{"compound": "rutile hafnium oxide", "space_group": "P4₂/mnm, tetragonal", "system": "+1.2% [100] uniaxial strain", "experimental value": "unstrained HfO2 (P21/c): volume = 11.53 Å³/atom (diffraction)", "method": "GGA-PBEsol", "volume [Å³ per atom]": 12.4}
{"compound": "cubic InB₃As₄", "space_group": "P4̄3m, cubic", "method": "r2SCAN+D4", "volume [Å³ per atom]": 17.0}